First-principles data

We ran HSE on KSrCuBr4 (space group P21/m) and found that its calculated least direct gap is 4.02 eV and its calculated band gap with spin-orbit coupling is 3.95 eV.
We ran r²SCAN on LiTaO3 (lithium tantalate) (space group P4mm, No. 99) and found that its calculated least direct gap is 3.80 eV and its calculated band gap with spin-orbit coupling is 2.79 eV. Experimentally, LiTaO3 (R3c) has a smallest direct gap of 4.9 eV (298 K) and a band gap of 4.8 eV (powder, UV-vis diffuse reflectance).
We ran HSE on C16H18FNO2 (space group C2) and found that its calculated least direct gap is 5.11 eV and its calculated band gap with spin-orbit coupling is 5.06 eV.
We ran HSE on Y3MoO6 (space group R-3, No. 148) and found that its calculated least direct gap is 3.29 eV.
When NaAc3Co2O9 (space group P321, No. 150) is calculated with HSE, the calculated least direct gap is 2.48 eV and the calculated band gap with spin-orbit coupling is 2.30 eV.
When BaInBrCl2 (space group P21/m, No. 11) is calculated with r2SCAN+rVV10, the calculated least direct gap is 3.57 eV.
When CdMn(CO3)2 (space group R-3, No. 148) is calculated with r2SCAN+U, the calculated least direct gap is 3.45 eV.
When Tc2Br8F (space group P-1) is calculated with HSE, the calculated least direct gap is 0.13 eV.
We ran HSE on La4N2Se3 (space group Pnma, No. 62) and found that its calculated least direct gap is 2.44 eV and its calculated band gap with spin-orbit coupling is 2.32 eV.
We ran HSE on Zr3Ni4Bi2Sb2 (space group I-42m, No. 121) and found that its calculated least direct gap is 1.30 eV, its calculated band gap with spin-orbit coupling is 0.59 eV and its calculated least direct gap with spin-orbit coupling is 1.25 eV.
We ran HSE on K2HI2O6Cl (space group Pca21) and found that its calculated least direct gap is 4.29 eV, its calculated band gap with spin-orbit coupling is 4.22 eV and its calculated least direct gap with spin-orbit coupling is 4.22 eV.
We ran r2SCAN+rVV10 on RbCmS4 (space group P4/nbm) and found that its calculated least direct gap is 2.02 eV.
We ran HSE on MnAuCl4 (space group C2/c, No. 15) and found that its calculated least direct gap is 0.95 eV and its calculated band gap with spin-orbit coupling is 0.89 eV.
We ran HSE on TlCuMnS2 (space group I-4m2) and found that its calculated least direct gap is 2.14 eV and its calculated band gap with spin-orbit coupling is 1.93 eV.
When CaCrF5 (space group P21/c, No. 14) is calculated with HSE, the calculated least direct gap is 4.76 eV.
We ran HSE on Gd2O2Se (gadolinium oxyselenide) (space group P-3m1, No. 164) and found that its calculated least direct gap is 3.36 eV. As measured, it has a band gap of 3.6 eV (powder).
We ran HSE on AgTiMoO6 (space group P1, No. 1) and found that its calculated least direct gap is 1.88 eV.
We ran HSE on BaZnAs (space group C2/m, No. 12) and found that its calculated least direct gap is 0.64 eV, its calculated band gap with spin-orbit coupling is 0.11 eV and its calculated least direct gap with spin-orbit coupling is 0.63 eV.
We ran HSE on Ba3SrGe2 (space group Ibam, No. 72) and found that its calculated least direct gap is 0.26 eV, its calculated band gap with spin-orbit coupling is 0.23 eV and its calculated least direct gap with spin-orbit coupling is 0.23 eV.
When Ca2TmPaO6 (space group R3, No. 146) is calculated with HSE (remark: 4f levels left out), the calculated least direct gap is 5.47 eV, the calculated band gap with spin-orbit coupling is 5.10 eV and the calculated least direct gap with spin-orbit coupling is 5.17 eV.
We ran HSE on La2MgSiO6 (space group R-3, No. 148) and found that its calculated least direct gap is 5.61 eV and its calculated band gap with spin-orbit coupling is 5.41 eV.
When Ba(AsF3)(AsF6)2 (space group P212121, No. 19) is calculated with HSE, the calculated least direct gap is 7.09 eV and the calculated band gap with spin-orbit coupling is 7.09 eV.
When GdAg3Cl6 (space group C2) is calculated with HSE, the calculated least direct gap is 3.89 eV.
When RaZr(PO4)2 (space group C2/m, No. 12) is calculated with r²SCAN, the calculated least direct gap is 5.03 eV and the calculated band gap with spin-orbit coupling is 4.97 eV.
When RaAmF5 (space group C2/c) is calculated with HSE, the calculated least direct gap is 3.84 eV.
When cubic potassium niobate is calculated with HSE, the calculated least direct gap is 3.53 eV and the calculated band gap with spin-orbit coupling is 2.79 eV.
We ran r²SCAN on P-phase NaNbO3 (space group Pbcm) and found that its calculated least direct gap is 2.91 eV. Experiment gives NaNbO3 (Pbcm) a smallest direct gap of 4.45 eV (295 K, spectroscopic ellipsometry).
When Fr2ScF5 (space group P4/mmm, No. 123) is calculated with HSE, the calculated least direct gap is 7.93 eV, the calculated band gap with spin-orbit coupling is 7.52 eV and the calculated least direct gap with spin-orbit coupling is 7.52 eV.
When DyOI (space group P4/nmm, No. 129) is calculated with HSE (remark: 4f levels left out), the calculated least direct gap is 4.66 eV, the calculated band gap with spin-orbit coupling is 4.14 eV and the calculated least direct gap with spin-orbit coupling is 4.31 eV.
We ran HSE on Rb2Be2Si2O7 (space group Pnn2, No. 34) and found that its calculated least direct gap is 6.24 eV and its calculated band gap with spin-orbit coupling is 6.24 eV.
When Sr2ZnPdO5 (space group Cmc21, No. 36) is calculated with HSE, the calculated least direct gap is 2.41 eV and the calculated band gap with spin-orbit coupling is 1.92 eV.
We ran HSE on K2U2ZrSe6 (space group C2/m, No. 12) and found that its calculated least direct gap is 0.47 eV.